We ran r2SCAN meta-GGA on Tl2Te3 [C2/c, #15] and found that its volume is 34.8 Å³ per atom. Measurements on Tl2Te3 (Cc) find a volume of 32.91 Å³/atom (diffraction).
We ran HSE06 hybrid DFT on ordered BeTe0.75Se0.25 [P-4m2, #115] and found that its net magnetic moment is 0.00 μB per atom.
When La3InTe6 [P2_12_12, #18] is calculated with r²SCAN+rVV10 (remark: without LO-TO splitting), the highest zone-center phonon frequency is 200 cm⁻¹.
We ran r2SCAN meta-GGA on NiUSe3 [Pnma, #62] and found that its transmittance of daylight through a film 200 nm thick is 0.00 %, its plasmonic quality −ε1/ε2 at 555 nm is 0.00, its reflectance at 555 nm is 38 % and its contrast of the reflectance between polarisations at 555 nm is 5 points.
We ran strained cells' stresses (r²SCAN+rVV10) on K2GeP2 [Ibam, #72] and found that its longitudinal modulus, as AMSET was given it is 45 GPa.
We ran r²SCAN with independent particles and HSE06's gap, at 589 nm on tetragonal SrMoO4 and found that its birefringence at 589 nm, if that lies below the direct gap is 0.046 and its refractive index at 589 nm, if that lies below the direct gap is 1.99.
When a (012)-oriented surface of Pm4HgS2 [Cmcm, #63] is calculated with r²SCAN+rVV10, the work function is 3.53 eV.
When ordered CdSe0.8S0.2 [I-4, #82] is calculated with r²SCAN+rVV10, the formation energy is -0.74 eV per atom.
We ran DFT (PBEsol) on ScHfSn [P4/nmm, #129] and found that its shear modulus is 35 GPa and its Young's modulus is 92 GPa.
When MgSbO3 [R3, #146] is calculated with r2SCAN meta-GGA, the volume is 11.7 Å³ per atom.
We ran r²SCAN+U on La2MgNiO6 [C2/m, #12] and found that its formation energy is -2.83 eV per atom.
When GeSe [Cmcm, #63] (orbitals: Ge Se) is calculated with r²SCAN+D4, the calculated band gap of a free layer is 0.00 eV.
When zinc-blende MgS is calculated with r²SCAN+rVV10, the shear modulus is 21 GPa and the Young's modulus is 56 GPa.
When wurtzite-derived ZnSiN2 is calculated with r²SCAN+D4, the formation energy is -1.03 eV per atom.
When HoRh6Ge4 [P-6m2] is calculated with r2SCAN meta-GGA, the formation energy is -0.78 eV per atom.
When Cu2Ga2TeS3 [C2] is calculated with r2SCAN meta-GGA, the electronic permittivity by r2SCAN is 8.58.
We ran r2SCAN meta-GGA on HfAu3 [Pmmn] and found that its root-mean-square Fermi velocity is 6.25 10⁵ m/s, its plasma frequency along a is 4.50 eV, its plasma frequency along b is 5.72 eV and its plasma frequency along c is 3.70 eV.
When a (210)-oriented surface of SrPdPb [Pnma, #62] is calculated with r2SCAN meta-GGA, the work function is 3.17 eV.
When CuHg2AlSe4 [I-4] is calculated with HSE06 hybrid DFT, the calculated band gap is 0.83 eV.
When Sr3FeSi2O8 [Pmc2_1, #26] is calculated with r²SCAN+U, the net magnetic moment is 0.00 μB per atom.
When ZrSiO4 [I41/amd] is calculated with PBE0, the electronic permittivity is 3.66, the lowest optical vibration at Γ is 146 cm⁻¹ and the highest vibration at Γ, with the longitudinal shift is 1111 cm⁻¹. In the lab, ZrSiO4 (I41/amd) shows an electronic permittivity of 3.84 (zircon, above 10^12 Hz).
When LuBiS3 [R3c, #161] is calculated with r2SCAN meta-GGA, the density is 6.22 g/cm³ and the cohesive energy is 4.42 eV/atom.
When Cu2ZnSnS4 [I-4] (temperature: 300) is calculated with Boltzmann equation in the hybrid HSE06, the mean lattice thermal conductivity at 300 K by the Boltzmann equation in HSE06 is 8.58 W/(m K), the lattice thermal conductivity in its worst direction at 300 K by the Boltzmann equation in HSE06 is 8.35 W/(m K), the ratio of the best direction's lattice thermal conductivity to the worst's at 300 K by the Boltzmann equation in HSE06 is 1.08 and the mean width of the phonons, as a share of their frequency, at 300 K by the Boltzmann equation in HSE06 is 2.76 %. In the lab, it shows a thermal conductivity of 4.72 W/(m K) (300 K).
When Ni5ZrO4(BO3)2 [Pmc21] is calculated with r²SCAN+U (remark: without LO-TO splitting), the highest zone-center phonon frequency is 1327 cm⁻¹.